First-principles data

Q: What does DFT-r2SCAN give for Y20Si12C in P2/m?
A: The unscreened plasma frequency is 1.43 eV, the rms band velocity at the Fermi level is 1.88 ×10⁵ m/s, the ρλ is 48.2 ×10⁻¹⁶ Ω m², the minimum plasma energy ħω_p is 1.17 eV, the Drude plasma energy (maximum over directions) is 1.77 eV and the electrical resistivity times electron mean free path (ρ·λ) for transport along the best axis is 29.3 ×10⁻¹⁶ Ω m².

Q: What does DFT-r2SCAN give for Ca8PdCu2 in Cm?
A: The 4d orbital population per Pd atom (occupied states) is 9.7, the centroid of the occupied Pd 4d PDOS (E<sub>F</sub> = 0) is -3.05 eV, the 3d orbital population per Cu atom (occupied states) is 9.9 and the centroid of the occupied Cu 3d PDOS (E<sub>F</sub> = 0) is -2.94 eV.

Task: estimate the DFT-r2SCAN result for Y<sub>3</sub>Re<sub>2</sub>O<sub>10</sub> in C2/m.
Answer: valence-band separation E<sub>v1</sub> − E<sub>v2</sub> within the VBM spin channel 0.81 eV

Task: estimate the DFT-r2SCAN result for Y<sub>3</sub>Cu<sub>4</sub>Sn<sub>4</sub> in Immm.
Answer: interband contribution to ε<sub>2</sub> at 3 eV 17 and interband contribution to ε<sub>2</sub> at 5 eV 8.9

Task: estimate the DFT-r2SCAN result for SrNiRhSb2 in P4/nmm.
Answer: magnetic moment per atom 0.07 μB/atom

Q: What does DFT-r2SCAN give for Nb<sub>2</sub>MnAl<sub>3</sub> in P6<sub>3</sub>/mmc?
A: The compression modulus is 147 GPa.

Q: What does DFT-r2SCAN give for Ba<sub>2</sub>Pd<sub>6</sub>SiSb in R-3m?
A: The ρλ along the worst axis is 33.8 ×10⁻¹⁶ Ω m².

Task: estimate the r2SCAN+rVV10 result for Ba<sub>2</sub>InGaN in P2<sub>1</sub>/m.
Answer: Bader volume averaged over Ba sites 29.7 Å3, Bader volume averaged over In sites 43.4 Å3, Bader volume averaged over Ga sites 24.9 Å3 and Bader volume averaged over N sites 19.0 Å3

Task: estimate the r2SCAN+rVV10 result for BaCaAg<sub>2</sub>Bi<sub>2</sub> in P-3m1.
Answer: average volume per atom 29.2 Å3/atom

Task: estimate the r2SCAN+rVV10 shifted to the HSE06 gap result for C10H7F2N3O in P-1.
Answer: n(0) 1.75, high-frequency dielectric constant ε<sub>∞</sub> 3.06, n at 589 nm 1.79, optical birefringence (λ → ∞) 0.343, optical birefringence at 589 nm 0.395 and Abbe no. 22

Task: estimate the DFT-r2SCAN result for tetragonal Nb4ZnB in P4/mcc, no. 124.
Answer: volume-normalized absorption cross section of a small nanosphere in water (400–700 nm) 13 μm²/μm³ and volume-normalized absorption cross section of a small nanosphere in water (700–1350 nm) 3.7 μm²/μm³

Task: estimate the r2SCAN+rVV10 result for CsCeFeSe<sub>3</sub> in Cmcm.
Answer: unscreened plasma frequency 0.37 eV, rms band velocity at the Fermi level 1.09 ×10⁵ m/s, ρλ 499 ×10⁻¹⁶ Ω m², minimum plasma energy ħω_p 0.02 eV, Drude plasma energy (maximum over directions) 0.54 eV and electrical resistivity times electron mean free path (ρ·λ) for transport along the best axis 302 ×10⁻¹⁶ Ω m²

Q: What does r2SCAN+rVV10 give for triclinic CsPbPuCl6 in P1, no. 1?
A: The average volume per atom is 30.9 Å3/atom.

Q: What does DFT-r2SCAN give for Ti<sub>8</sub>O<sub>2</sub>N<sub>3</sub> in C2/m?
A: The R at λ = 450 nm is 58 %, the R at λ = 550 nm is 59 %, the R at λ = 633 nm is 60 % and the R at λ = 650 nm is 61 %.

Task: estimate the DFT-r2SCAN result for AgRhO<sub>2</sub> in P6<sub>3</sub>/mmc.
Answer: mean net atomic charge of Ag from Bader analysis 0.51 e, mean net atomic charge of Rh from Bader analysis 1.38 e and mean net atomic charge of O from Bader analysis -0.94 e

Task: estimate the DFT-r2SCAN result for Mg<sub>3</sub>Zn<sub>2</sub>Ga<sub>9</sub> in Immm.
Answer: second-order elastic constant C<sub>44</sub> 2.2 GPa, second-order elastic constant C<sub>55</sub> 8.4 GPa and second-order elastic constant C<sub>66</sub> 0.5 GPa

Task: estimate the DFT-r2SCAN result for Pd<sub>6</sub>In<sub>2</sub>B in P4/mmm.
Answer: N_4d(E<sub>F</sub>) of Pd in states/(eV·Pd atom) 0.30, N_5s(E<sub>F</sub>) of In in states/(eV·In atom) 0.030, N_5p(E<sub>F</sub>) of In in states/(eV·In atom) 0.45 and N_2p(E<sub>F</sub>) of B in states/(eV·B atom) 0.31

Task: estimate the DFT-r2SCAN result for Ce<sub>2</sub>NiIr in P2<sub>1</sub>/m.
Answer: site-resolved magnetic moment (Ni) -0.08 μB and site-resolved magnetic moment (Ir) -0.06 μB

Q: What does DFT-r2SCAN give for WMnCo<sub>2</sub> in Fm-3m?
A: The enthalpy of formation is -0.07 eV per atom.

Task: estimate the DFT-r2SCAN result for Cu<sub>6</sub>ScO<sub>8</sub>I in Fm-3m.
Answer: enthalpy of formation -1.22 eV per atom

Q: What does DFT-r2SCAN give for Ba<sub>4</sub>Pd<sub>3</sub>O<sub>9</sub> in P1?
A: The valence-band hole effective mass at an angle of 2° to a is 4.0 m_e and the effective hole mass 3° away from the [01−1] direction is 30 m_e.

Task: estimate the r2SCAN+rVV10 result for BaMnP in P4/nmm.
Answer: shear modulus G 20.2 GPa, elastic modulus (E) 50.4 GPa, Poisson's ratio ν 0.25, density 4.51 g/cm^3, bulk modulus of elasticity 31.9 GPa and universal elastic anisotropy (A<sub>U</sub>) 1.7

Task: estimate the DFT-r2SCAN result for BaLaAl<sub>2</sub>Ge<sub>2</sub> in P-3m1.
Answer: interband contribution to ε<sub>2</sub> at 0.5 eV 29, interband contribution to ε<sub>2</sub> at 0.75 eV 23, interband contribution to ε<sub>2</sub> at 1 eV 26, interband contribution to ε<sub>2</sub> at 1.25 eV 14, interband contribution to ε<sub>2</sub> at 1.5 eV 11 and interband contribution to ε<sub>2</sub> at 2 eV 16

Task: estimate the DFT-r2SCAN result for Sc<sub>4</sub>PdC<sub>2</sub> in Cmcm.
Answer: 3d orbital population per Sc atom (occupied states) 1.7, centroid of the occupied Sc 3d PDOS (E<sub>F</sub> = 0) -2.17 eV, 4d orbital population per Pd atom (occupied states) 9.3, centroid of the occupied Pd 4d PDOS (E<sub>F</sub> = 0) -3.67 eV, 2p orbital population per C atom (occupied states) 3.5 and centroid of the occupied C 2p PDOS (E<sub>F</sub> = 0) -2.07 eV

Experimentally, CsC2AsH6Se2 (C2/c) has a volume of 18.13 Å³/atom (292 K, diffraction).
Q: What does DFT-r2SCAN give for CsC<sub>2</sub>AsH<sub>6</sub>Se<sub>2</sub> in C2/c?
A: The average volume per atom is 18.5 Å3/atom.

Task: estimate the DFT-r2SCAN result for Cs<sub>2</sub>TlYbF<sub>6</sub> in Fm-3m.
Answer: magnetic moment per atom 0.10 μB/atom

Task: estimate the r2SCAN+rVV10 result for Ba<sub>2</sub>La<sub>3</sub>Se<sub>6</sub> in C2/m.
Answer: mean net atomic charge of Ba from Bader analysis 1.40 e, mean net atomic charge of La from Bader analysis 1.78 e and mean net atomic charge of Se from Bader analysis -1.36 e

Task: estimate the DFT-r2SCAN result for BaSc<sub>2</sub>S<sub>4</sub> in Pnma.
Answer: mean net atomic charge of Ba from Bader analysis 1.47 e, mean net atomic charge of Sc from Bader analysis 1.89 e and mean net atomic charge of S from Bader analysis -1.31 e

Q: What does r2SCAN+U give for Ag2PuCl6 in P42/mnm?
A: The electric field gradient V<sub>zz</sub> at Ag is 0.46 ×10²¹ V/m² and the Ag quadrupolar asymmetry parameter η<sub>Q</sub> is 0.35.

Q: What does r2SCAN + spin-orbit coupling give for TlSnPS4 in Pna21?
A: The VB spin splitting is 0.00 meV and the conduction band spin-splitting energy is 0.00 meV.

Task: estimate the r2SCAN shifted to the HSE06 gap result for Ba2LaRuO6 in R-3.
Answer: n(0) 2.23, high-frequency dielectric constant ε<sub>∞</sub> 4.99, n at 589 nm 2.35, optical birefringence (λ → ∞) 0.027, optical birefringence at 589 nm 0.045 and threshold energy for direct absorption of 1 per micrometer 3.00 eV

Q: What does r2SCAN+rVV10 give for Bi<sub>2</sub>AsS in R-3m?
A: The ε′(633 nm) is -28 and the dielectric loss factor ε″ at 633 nm wavelength is 54.